crystal & symmetry & functional & remark & result & experiment \\
\hline
ferroselite (FeSe2) & - & r2SCAN0 & - & calculated Eg (direct) 3.54 eV & - \\
CaSnSiO5 & C2/c & B3LYP & - & static dielectric constant ε0 16 & static permittivity = 11.4 (polycrystal, microwave dielectric measurement) \\
cubic SiI4 & #205 & B3LYP & it relaxed far from the starting structure & V/N 200 Å³ per atom & volume = 42.98 Å³/atom (diffraction) \\
kagome Fe3Sn2 & - & RPBE & - & a 5.380 Å; cell parameter along the c axis 20.044 Å & a = 5.344, c = 19.845 Å (rhombohedral) \\
cubic CsSnCl3 & Pm-3m & PBEsol & - & V/N 34 Å³ per atom & volume = 33.35 Å³/atom (diffraction) \\
chalcocyanite (CuSO4) & - & r2SCAN & - & ΔEf -1.2 eV atom⁻¹ & formation enthalpy = -184.36 kcal/mol (chalcocyanite) \\
calcite-type ZnCO3 & - & PET-MAD (a learned potential that was trained on r2SCAN), at its own relaxed structure and not DFT's & - & ΔEf -1.6 eV atom⁻¹ & formation enthalpy = -812.78 kJ/mol (298.15 K) \\
cubic YAl2 & #227 & revTPSS & - & isotropic modulus of rigidity 67.8 GPa; Young's modulus (isotropic average) 161 GPa; ν (polycrystalline) 0.184; C11 186 GPa; C12 34.2 GPa; C13 34.2 GPa & C11 = 171 GPa \\
Heusler Co2FeGe & #225 & PBE & - & net magnetization 1.4 μB/atom & saturation moment per atom = 1.498 μB (polycrystal, saturation magnetization) \\
LaCoGe3 & I4mm & r2SCAN0 & - & spin magnetic moment μS on the cobalt atom 1.03 μ_B & - \\
tetragonal Ca2MgSi2O7 & #113 & PBE+D3 & - & electronic contribution to the dielectric constant 2.91 & - \\
matlockite-type BaClF & P4/nmm & HSEsol & - & calculated Eg (direct) 6.65 eV & - \\
Nb2AlC MAX phase & - & PBE0 & - & TD 608 K & Debye temperature = 577 K (polycrystal, from elastic constants, ultrasonic speeds of sound) \\
rocksalt CaO & #225 & rVV10 & - & C33 221 GPa; C44 76.4 GPa; C66 76.4 GPa & C44 = 80.6 GPa (298 K, quoted from Dragoo and Spain) \\
beta-Nb3Br8 & - & optB86b-vdW & - & net magnetization 0.0 μB/atom & - \\
Pd2In3 & P-3m1 & revPBE & - & V/N 21 Å³ per atom & - \\